Calculated properties

| compound | space group | case | theory | remark | computed VBM–CBM gap [eV] | experimental value |
|---|---|---|---|---|---|---|
| Be2TeS | #10 | - | HSE06+D3 | - | 2.6 | - |
| 8H-SiC | - | P = 5 GPa | DD-RSH-CAM | - | 2.9 | SiC (8H, P63mc) at ambient pressure: band gap = 2.86 eV (indirect, exciton gap) |
| CaSe2 | #15 | - | HSE06 | - | 1.3 | - |
| Be2ScWS3O3 | #1 | - | vdW-DF-cx | doubtful: a missing or small moment may come from starting with too little spin, or none | 0.0 | - |
| zinc-blende AlP | - | under biaxial strain of -2.4% in the (111) plane, other dimensions fixed | LDA | - | 1.2 | unstrained AlP (F-43m): band gap = 2.45 eV (300 K, indirect) |
| ZrIrAs | F-43m | on the lattice of TiIrAs | WC | - | 1.2 | - |
| Mo2CoP | Amm2 | on the lattice of Ta2CoP | HISS | - | 0.0 | - |
| AlPO4 | #4 | - | PBEsol+D3(BJ) | - | 5.6 | AlPO4 (phase not stated): optical gap = 8.1 eV |
| Pd7Te | #225 | - | r2SCAN | - | 0.0 | - |
| beta-cristobalite-type GeO2 | I-42d | - | PBEsol+D3 | - | 3.6 | GeO2 (rutile, P42/mnm): band gap = 4.68 eV |
| CdCN2 | #166 | under biaxial strain of +1.6% in the (11-20) plane, other dimensions fixed | r2SCAN | - | 2.6 | - |
| SrLaPSe | #160 | under biaxial strain of +1.6% in the (0001) plane, other dimensions fixed | r2SCAN | - | 1.4 | - |
| Ti | #223 | - | HSE06 | - | 0.0 | Ti (P63/mmc): band gap = 0 eV (a metal, no gap) |
| GaAl4Sb5 | #82 | - | DD-PBE0 | - | 1.5 | Al0.8Ga0.2Sb (alloy, F-43m): band gap = 1.49 eV (300 K, cast ingot, p-type 8.6e17 to 2.8e18 cm-3, optical) |
| Ta3Pd2 | #139 | under biaxial strain of +2% in the (001) plane, other dimensions fixed | PBEsol | - | 0.0 | - |
| Ta2Se | #129 | -2.4% [110] uniaxial strain, lateral dimensions fixed | r²SCAN+D3(BJ) | - | 0.0 | unstrained Ta2Se (P4/nmm): band gap = 0 eV (a metal, no gap) |